Simulation summary

compound  symmetry  case  functional  theoretical band gap [eV]  experiment
ordered Cd<sub>0.8</sub>Zn<sub>0.2</sub>S<sub>0.8</sub>Se<sub>0.2</sub>  #160  +1.2% (0001) biaxial strain  AK13  2.63  -
ordered Mg<sub>0.25</sub>Cd<sub>0.75</sub>Se  #156  -  hybrid DFT (HSE06)  1.88  -
Sr<sub>2</sub>LaTaO<sub>6</sub>  #12  at the lattice parameters of Ba<sub>2</sub>LaTaO<sub>6</sub>  DD-r2SCANH  6.09  -
Ti<sub>2</sub>CSi  #26  -  r2SCAN+D3(BJ)  0.00  -
ordered Ba<sub>0.25</sub>Sr<sub>0.5</sub>Ca<sub>0.25</sub>O  #123  -  HLE17  3.50  -
δ-AuSn  P63/mmc  -  LAK  0.00  band gap 0 eV (B8_1, a metal, no gap)
ZrNi<sub>2</sub>Cu  #119  -  DFT (LDA)  0.00  -
Zr<sub>3</sub>TaV<sub>4</sub>Ge<sub>4</sub>  #107  -  DFT (r2SCAN)  0.00  -
GeSi<sub>2</sub>  #74  under uniaxial strain of +1% in the [010] direction  DFT-PBEsol  0.32  -
Al<sub>2</sub>BiSbO<sub>8</sub>  #65  at the lattice parameters of Sc<sub>2</sub>BiSbO<sub>8</sub>  mBJ  0.61  -
CaMg<sub>2</sub>Te<sub>3</sub>  #12  -  DSH  2.03  -
MgAgAl<sub>4</sub>  #12  biaxially strained by +2.4% in the (001) plane, cell otherwise fixed  DFT-PBEsol  0.00  -
stannite Cu<sub>2</sub>HgSiTe<sub>4</sub>  -  -  hybrid DFT (HSE06)  0.87  -
Cu<sub>2</sub>GeSe<sub>3</sub>  #9  -  HISS  1.13  band gap 0.81 eV (300 K, optical absorption edge)
BaSrCaWO6  I-4  -  HSE06@PBE  4.86  -
NbS  P-6m2  -  hybrid DFT (HSE06)  0.00  -
Ta<sub>3</sub>TiW<sub>4</sub>  #65  -  hybrid DFT (HSE06)  0.00  -
LaScN2  P3m1  -  M06  1.39  -
ZrCu<sub>2</sub>  #63  -  hybrid DFT (HSE06)  0.00  -
HgCN2  P21/c  +1.5% biaxial strain in the (010) plane  rev-vdW-DF2  1.92  -
ordered Al<sub>2</sub>Se<sub>1.5</sub>S<sub>1.5</sub>  #8  under uniaxial strain of -1% in the [001] direction  HSE06+D3(BJ)  2.20  -
In<sub>7</sub>As<sub>2</sub>Sb<sub>5</sub>  #160  under uniaxial strain of -1.5% in the [11-20] direction  hybrid DFT (HSE06)  0.00  -
RbBiSTe  #160  -  hybrid DFT (HSE06)  1.95  -
ordered In<sub>0.75</sub>Ga<sub>0.25</sub>TeI  #1  -  optB86b-vdW  0.83  -